formula & space group & system & theory & remark & result & lab value \\
\hline
orthorhombic SnPbCsI$_{5}$ & Fmmm & - & DFT-PBE & - & atomic volume 45 Å^3/atom & - \\
monoclinic ordered PdGe$_{0.25}$Si$_{0.75}$ & P2$_{1}$ & - & PET-OMat-S (machine-learned potential) & - & atomic volume 15 Å^3/atom & - \\
monoclinic Cd3SSeTe & Cc & - & DFT-PBE & - & conduction-band effective mass 0.07 mₑ & - \\
trigonal ZnCd$_{2}$SeTe$_{2}$ & P3m1 & - & Stillinger-Weber (force field) & without LO-TO splitting & highest Γ-point phonon frequency 290 cm-1 & - \\
tetragonal AlCuNiW & P4mm & - & PET-OMat-S (machine-learned potential) & without LO-TO splitting & highest Γ-point phonon frequency 305 cm-1 & - \\
monoclinic AlYIn$_{2}$N$_{4}$ & Cm & - & DFT (LDA) & - & conduction-band effective mass 0.14 mₑ & - \\
NiAs-type CrSb & P6$_{3}$/mmc & - & MS2 & - & theoretical electronic band gap 0.0 eV & band gap 0 eV (metallic, no gap) \\
trigonal Ti$_{2}$HfC$_{3}$ & P$\bar{3}$m1 & - & WC & - & atomic volume 11 Å^3/atom & - \\
rhombohedral Al$_{3}$InMg$_{2}$O$_{8}$ & R$\bar{3}$m & biaxial ε$_{∥}$ = -4.5%, (10$\bar{1}$0) plane & DFT-PBEsol & - & strain-induced change in total energy 48.13 meV per atom; average of the two in-plane principal stresses (tension taken as positive) -16.78 GPa & - \\
GdTlSeTe & R3m & - & DFT (r2SCAN) & - & theoretical electronic band gap 1.1 eV & - \\
Lu4PN3 & Pm-3m & - & DFT-PBEsol & without LO-TO splitting & highest Γ-point phonon frequency 444 cm-1 & - \\
trigonal MoSTe & P3m1 & - & PBE+D3(BJ) & - & unit cell dimension a 3.320 Å; unit-cell parameter c 25.72 Å; crystallographic density D$_{x}$ 6.915 g/cm^3; mean nearest-neighbor separation 2.539 Å; minimum distance from Mo to its nearest neighbors 2.414 Å; longest Mo–X distance (X = first-shell neighbor) 2.712 Å & - \\
ZrHfCu2 & Pmma & - & PET-OMat-S (machine-learned potential) & - & min. optical phonon freq. at Γ (imag. as negative) 55.67 cm-1 & - \\
GaInSSe & - & isolated sheet & r²SCAN+D3(BJ) & - & theoretical electronic band gap 1.9 eV & - \\
monoclinic CoFeGeSi & P2$_{1}$ & biaxial ε$_{∥}$ = +1.5%, (001) plane & DFT-PBEsol & - & net magnetic moment μ 0.3 μB/atom & - \\
orthorhombic ordered Si$_{0.5}$Sn$_{0.5}$O$_{2}$ & Cmmm & - & DFT-PBE & - & ε$_{s}$ 14 & - \\